Q: What does r²SCAN give for Li<sub>4</sub>CoZnIn<sub>2</sub> in R3m ((10-10) plane strained biaxially by -1.6%)?
A: The computed VBM–CBM gap is 0.00 eV.

Task: estimate the HSE06 result for GeSi7 in Cmm2 (at 3 GPa).
Answer: computed VBM–CBM gap 0.76 eV

Q: What does PBE give for WMoSi<sub>4</sub> in C2/m (under biaxial strain of +2.25% in the (001) plane, other dimensions fixed)?
A: The computed VBM–CBM gap is 0.00 eV.

Q: What does HSE06@PBE give for BaGaBO<sub>3</sub>F<sub>2</sub> in P6<sub>3</sub>/m?
A: The computed VBM–CBM gap is 7.19 eV.

Q: What does PBE give for TiCoNiSi<sub>6</sub> in P3m1 (under uniaxial strain of +2% in the [1-100] direction)?
A: The computed VBM–CBM gap is 0.00 eV.

Task: estimate the PBE result for NiZrF<sub>6</sub> in Fm-3m (remark: doubtful).
Answer: computed VBM–CBM gap 1.67 eV

Experimentally, Si0.5Ge0.5 (alloy, amorphous) has an optical gap of 1.43 eV (film, hydrogenated a-Si,Ge:H, about 50 at.% Ge, magnetron sputtered, Tauc plot).
Q: What does HSE06 give for SiGe in P63mc?
A: The computed VBM–CBM gap is 0.93 eV.

Experiment gives Mo0.25W0.75S2 (alloy, P63/mmc) an optical gap of 1.9 eV (1 layer, reflectance contrast at room temperature).
Task: estimate the PBE+D3(BJ) result for W<sub>3</sub>MoS<sub>8</sub> in Imm2 (under uniaxial strain of -1% in the [100] direction).
Answer: computed VBM–CBM gap 0.86 eV

Q: What does LDA give for Ni<sub>3</sub>In<sub>2</sub>Sb<sub>2</sub> in C2/m (under +1.5% shear between [100] and [010])?
A: The computed VBM–CBM gap is 0.00 eV.

Task: estimate the WC result for SnMoTe<sub>4</sub> in P2/m.
Answer: computed VBM–CBM gap 0.00 eV

Q: What does PBE give for Hf2Zr3TiN6 in Cm (+1.5% biaxial strain in the (001) plane, other dimensions held)?
A: The computed VBM–CBM gap is 0.00 eV.

Task: estimate the PBE0@PBE result for In3AlB2N6 in Cm (at 2.5 GPa).
Answer: computed VBM–CBM gap 2.44 eV

Task: estimate the GFN1-xTB (tight binding) result for WMo<sub>3</sub>Se<sub>8</sub> in P-6m2.
Answer: computed VBM–CBM gap 0.98 eV

Task: estimate the WC result for CoAgAl in P3m1.
Answer: computed VBM–CBM gap 0.00 eV

Task: estimate the HSE06@PBE result for MgTaNbO<sub>6</sub> in P-42<sub>1</sub>m (under uniaxial strain of -2.4% in the [001] direction).
Answer: computed VBM–CBM gap 4.37 eV

Q: What does LDA give for Ir<sub>2</sub>Au<sub>2</sub>Ga<sub>3</sub>Al<sub>3</sub> in Pm (under uniaxial strain of -1.6% in the [001] direction)?
A: The computed VBM–CBM gap is 0.00 eV.

Q: What does PBE give for VCo<sub>3</sub>N in Pm-3m?
A: The computed VBM–CBM gap is 0.00 eV.

Task: estimate the PBEsol result for PdFe<sub>2</sub>Co in P3m1 (same cell size and shape as MnFe<sub>2</sub>Co) (remark: doubtful).
Answer: computed VBM–CBM gap 0.00 eV

Q: What does LDA give for Zr2Ga3Al3 in P-4m2?
A: The computed VBM–CBM gap is 0.00 eV.

Task: estimate the HSEsol result for Zr<sub>4</sub>CAs<sub>4</sub> in I4/mmm.
Answer: computed VBM–CBM gap 0.00 eV

Q: What does r²SCAN give for Ti4GeSi7 in C2 (+2% uniaxial strain along [001])?
A: The computed VBM–CBM gap is 0.00 eV.

Task: estimate the HSE06@PBE result for In<sub>2</sub>Ga<sub>2</sub>AlN<sub>5</sub> in C222.
Answer: computed VBM–CBM gap 1.65 eV

Task: estimate the RPBE result for L12 Ni3Fe in Pm-3m.
Answer: computed VBM–CBM gap 0.00 eV

When VN (NaCl type, Fm-3m) is measured, the band gap is 0 eV (a metal, no gap).
Q: What does WC give for zinc blende vanadium mononitride?
A: The computed VBM–CBM gap is 0.00 eV.